Computed values

When SrYAuSe₃ (Cmcm, no. 63) is calculated with r²SCAN, the harmonic average of the effective mass of holes over crystal directions is 0.423 m_0. When ordered Zn₀.₂₅Cd₀.₃₇₅Hg₀.₃₇₅Se₀.₂₅Te₀.₇₅ (P1, no. 1) is calculated with r²SCAN, the harmonic average of the effective mass of holes over crystal directions is 0.135 m_0. We ran TASK on C₈H₆I₄ (P1̄, no. 2) and found that its harmonic average of the effective mass of holes over crystal directions is 1.258 m_0. We ran mBJ on KO (potassium peroxide) (Cmce, no. 64) (-0.75% uniaxial deformation along [100]) and found that its harmonic average of the effective mass of holes over crystal directions is 7.672 m_0. When LiLu₂NbO₆ (P2₁/c, no. 14) (-0.8% equibiaxial strain in (010)) is calculated with r²SCAN+SOC (remark: doubtful), the harmonic average of the effective mass of holes over crystal directions is 3.070 m_0. When Sr₂Ta₂O₇ (strontium pyrotantalate) (Cmc2₁, no. 36) (-1.5% uniaxial deformation along [010]) is calculated with GGA-PBEsol (remark: doubtful), the harmonic average of the effective mass of holes over crystal directions is 2.117 m_0. We ran r²SCAN+D3(BJ) on C7H5Br2NO2 (P-1) (+1% uniaxial strain along [010]) and found that its harmonic average of the effective mass of holes over crystal directions is 2.715 m_0, its E_strained − E_unstrained is 0.080 meV per atom and its uniaxial normal stress (compression negative) is 0.243 GPa. We ran DFT-LDA on C₄H₁₀N₄O₂ (P1̄, no. 2) (external pressure of 4 GPa) (remark: doubtful) and found that its harmonic average of the effective mass of holes over crystal directions is 5.758 m_0. We ran r²SCAN on Rb₂GeBr₂I₂ (I4/mmm, no. 139) (-2% equibiaxial strain in (001)) and found that its harmonic average of the effective mass of holes over crystal directions is 0.133 m_0, its E_strained − E_unstrained is 4.972 meV per atom and its mean in-plane stress σ_∥ (positive = tensile) is -1.028 GPa. When In₂GeS₅ (P1, no. 1) is calculated with GGA-PBEsol, the harmonic average of the effective mass of holes over crystal directions is 0.622 m_0. When ZrS₃ (zirconium trisulfide) (P2₁/m, no. 11) is calculated with SCAN+rVV10, the harmonic average of the effective mass of holes over crystal directions is 0.697 m_0. Experiment gives it a hole mass of 0.49 m_e (along a, nano-ARPES). When N₃Cl (chlorine azide) (Cmc2₁, no. 36) (external pressure of 4 GPa) is calculated with r²SCAN, the harmonic average of the effective mass of holes over crystal directions is 5.400 m_0. When ordered Mg₀.₅Cd₀.₅CN₂ (R3̄m, no. 166) is calculated with mBEEF, the harmonic average of the effective mass of holes over crystal directions is 1.292 m_0. When KSc2NbO6 (R3) is calculated with r²SCAN (remark: doubtful), the harmonic average of the effective mass of holes over crystal directions is 2.021 m_0. When KBa₂O₆I (R3̄, no. 148) (+0.8% uniaxial deformation along [112̄0]) is calculated with HLE16 (remark: doubtful: the cells may differ in a second way, such as a distortion that only some of them made, so their differences needn't come from the stated change), the harmonic average of the effective mass of holes over crystal directions is 3.049 m_0. When Tl₂SeCl₄Br₂ (I4/mmm, no. 139) is calculated with GGA-PBEsol, the harmonic average of the effective mass of holes over crystal directions is 1.268 m_0. We ran r²SCAN on AgBGe₄N₄ (P4̄3m, no. 215) and found that its harmonic average of the effective mass of holes over crystal directions is 1.024 m_0. We ran DFT-LDA on C2F3N (Cmc21) (at 3 GPa) (remark: doubtful) and found that its harmonic average of the effective mass of holes over crystal directions is 4.478 m_0. When ZrPtS₄ (P2/m, no. 10) (-1% equibiaxial strain in (100)) is calculated with rev-vdW-DF2, the harmonic average of the effective mass of holes over crystal directions is 0.576 m_0, the E_strained − E_unstrained is 1.901 meV per atom and the mean in-plane stress σ_∥ (positive = tensile) is -1.432 GPa. We ran r²SCAN on NiPt3O8 (P-3m1) (+0.75% biaxial strain in the (0001) plane) and found that its harmonic average of the effective mass of holes over crystal directions is 2.402 m_0. We ran r²SCAN+rVV10 on PtSi₂O₄ (P2₁/c, no. 14) (-3% [100] uniaxial strain, lateral dimensions fixed) (remark: doubtful) and found that its harmonic average of the effective mass of holes over crystal directions is 0.698 m_0. When Cs2AgCoCl6 (P-3m1) is calculated with WC, the harmonic average of the effective mass of holes over crystal directions is 3.332 m_0. When CSe₂ (carbon diselenide) (P4₂/mnm, no. 136) is calculated with rev-vdW-DF2 (remark: doubtful), the harmonic average of the effective mass of holes over crystal directions is 1.551 m_0. We ran r²SCAN+D3(BJ) on HfPtSe₄ (P1, no. 1) and found that its harmonic average of the effective mass of holes over crystal directions is 0.637 m_0 and its energy difference ΔE with respect to the C2/m ordered configuration is 42.25 meV per atom.